Computed values

Task: estimate the GGA-PBEsol result for L10 CoNi.
Answer: volume per atom 10 A^3/atom

Task: estimate the GGA-PBE result for rock-salt LaAs (ε$_{biax}$ = +3% in the (001) plane).
Answer: volume per atom 31 A^3/atom
In experiments on unstrained LaAs (Fm-3m), the volume is 28.72 Å³/atom (diffraction).

Q: What does GGA-PBEsol give for GaAlBN$_{3}$ [P3m1, no. 156] (P = 5 GPa)?
A: The volume per atom is 9 A^3/atom.

Task: estimate the r²SCAN result for KFeBr4 [P4/mmm].
Answer: volume per atom 35 A^3/atom